compound & space group & case & method & remark & result & experiment \\
\hline
KCu4In6 intermetallic & P-6m2, no. 187 & - & LDA & doubtful: it includes the strain energy of another functional's geometry & formation enthalpy -0.02 eV/atom & - \\
barium lead titanium oxide BaPbTi2O6 & Pmm2, no. 25 & sheared by +4.5% between the [001] and [010] axes & GGA-PBE & doubtful & effective mass of electrons 0.75 mₑ & - \\
Fe4Ba2P3Br3 & Amm2, no. 38 & +1.5% [100] uniaxial strain & GGA-PBEsol & - & cell volume per atom 22.2 Å³/atom & - \\
TiNbCo6 intermetallic & P4/mmm, no. 123 & - & MACE-MPA-0 (machine-learned potential) & without LO-TO splitting & highest Γ-point phonon frequency 275 cm-1 & - \\
scandium tin vanadium oxide ScSn2VO6 & P4/mmm, no. 123 & - & GGA-PBE & - & cell volume per atom 12.6 Å³/atom & - \\
KZnBi intermetallic & P4/nmm, no. 129 & - & SevenNet-0 (machine-learned potential) & without LO-TO splitting & highest Γ-point phonon frequency 140 cm-1 & - \\
hafnium tin oxide HfSnO4 & P-4m2, no. 115 & - & HSEsol & - & calculated smallest direct gap 3.300 eV & - \\
B2 AlSc & Pm-3m, no. 221 & ε_biax = -1.2% in the (001) plane & GGA-PBEsol & doubtful: differences from other cells or methods may come from unequal k-meshes, smearings or other settings & min. optical phonon freq. at Γ (imag. as negative) 291.8 cm-1 & - \\
TiMoCo6 intermetallic & P-6m2, no. 187 & - & GGA-PBEsol & - & formation enthalpy -0.21 eV/atom & - \\
4H-silicon carbide & - & ε_biax = -2.4% in the (0001) plane & r²SCAN & - & ΔE vs. the undeformed cell 24.67 meV/atom; mean in-plane stress σ∥ (positive = tensile) -16.50 GPa & - \\
Li3CuO3 & P42/mnm & - & GGA-PBE & - & unit-cell edge length a 8.771 Å; lattice constant c 3.611 Å; density 3.165 g cm⁻³; average nearest-neighbour interatomic distance 1.885 Å; minimum first-shell distance around Cu 1.843 Å; distance from copper to the furthest atom in its first coordination sphere 1.892 Å & a = 8.71, c = 3.58 Å (Li3AuO3 type, powder, X-ray diffraction), density = 3.17 g/cm³ (Li3AuO3 type, powder) \\
SnTiS2Se2 & - & nanosheet, in-plane εxx = εyy = +3% & GGA-PBE & - & average nearest-neighbour interatomic distance 2.574 Å; height difference Δz between the highest and lowest atoms 3.144 Å; minimum first-shell distance around Ti 2.476 Å; distance from titanium to the furthest atom in its first coordination sphere 2.663 Å & - \\
ZrHf2S5Te & P3m1, no. 156 & ε_biax = +1.6% in the (0001) plane & PBE+D3(BJ) & - & unit-cell edge length a 3.698 Å; lattice constant c 17.61 Å; density 5.859 g cm⁻³; average nearest-neighbour interatomic distance 2.589 Å; minimum first-shell distance around S 2.515 Å; distance from sulfur to the furthest atom in its first coordination sphere 2.579 Å & - \\
B2NP & P3m1, no. 156 & - & LDA & - & cell volume per atom 10.2 Å³/atom & - \\
GaBN2 & P-62m & - & r2SCAN+rVV10 & - & density 4.014 g cm⁻³; average nearest-neighbour interatomic distance 1.559 Å; unit-cell edge length a 4.928 Å; lattice constant c 6.407 Å; mean distance d_avg of the 3 nearest atoms from the Ga site 1.819 Å & - \\
gray selenium (Se) & - & - & LDA & - & cell volume per atom 23.0 Å³/atom & volume = 27.26 Å³/atom (diffraction) \\
ordered Cs0.75Rb1.25O & R3m, no. 160 & - & RPBE & - & K0 5 GPa & - \\
scandium aluminum arsenide ScAlAs2 & P4/mmm, no. 123 & - & r²SCAN & doubtful: it includes the strain energy of another functional's geometry & formation enthalpy -0.86 eV/atom & - \\
Si7C & P-43m, no. 215 & +1% [001] uniaxial strain & GFN1-xTB (tight binding) & - & D(E) averaged from about 0.2 eV below to about 0.2 eV above EF 0.142 states/eV per atom; ΔE vs. the undeformed cell 0.604 meV/atom; uniaxial normal stress (compression negative) 0.998 GPa & - \\
NiAs-type titanium monoantimonide & - & - & GGA-PBE & - & cell volume per atom 22.4 Å³/atom & volume = 22.91 Å³/atom (diffraction) \\
strontium lead titanium oxide SrPbTi2O6 & I-42m, no. 121 & (001) plane strained biaxially by +1%, remaining dimensions unchanged & GGA-PBEsol & doubtful & effective mass of electrons 0.63 mₑ & - \\
MgAgAs-type hafnium nickel tin & - & - & GW (G₀W₀@PBE) & - & calculated smallest direct gap 1.855 eV & - \\
GaIn2Se2S & - & nanosheet, uniaxial strain of -0.75% parallel to the shortest primitive vector & HSE06@PBE & - & VBM depth below vacuum 6.48 eV & - \\
tungsten telluride & Pmn21, no. 31 & -2% [010] uniaxial strain & r2SCAN+D3(BJ) & - & distance from tungsten to the furthest atom in its first coordination sphere 2.815 Å; ⟨ε⊥⟩ 0.531 % & - \\
In4TeSSe2 & - & sheet & HSE06@PBE & - & calculated smallest direct gap 2.012 eV & - \\
nickel zinc gallium boride Ni20Zn2GaB6 & Fm-3m, no. 225 & - & GGA-PBE & - & net spin moment 0.00 μ_B/atom & - \\
copper cadmium tin telluride Cu2CdSnTe4 & I-42m, no. 121 & - & GGA-PBEsol & - & cell volume per atom 29.3 Å³/atom & - \\
MgZnTe2 & P-4m2 & - & PET-MAD-S 1.6+D3(BJ) (machine-learned potential) & without LO-TO splitting & highest Γ-point phonon frequency 284 cm-1 & - \\
niobium diarsenide & C2/m, no. 12 & - & LDA & doubtful & D(E) averaged from about 0.2 eV below to about 0.2 eV above EF 0.100 states/eV per atom & - \\
magnesium antimonide MgSb2 & P21/m, no. 11 & - & PBE+D3 & doubtful: it includes the strain energy of another functional's geometry & formation enthalpy -0.10 eV/atom & - \\
Mn2AuZn intermetallic & P4/mmm, no. 123 & - & GGA-PBE & - & D(E) averaged from about 0.4 eV below to about 0.4 eV above EF 0.602 states/eV per atom; highest spin moment of any atom 3.524 Bohr magnetons & - \\
titanium platinum silicide TiPtSi4 & F222, no. 22 & at p = 20 GPa & LDA (VWN) & - & D(E) averaged from about 0.2 eV below to about 0.2 eV above EF 0.550 states/eV per atom & - \\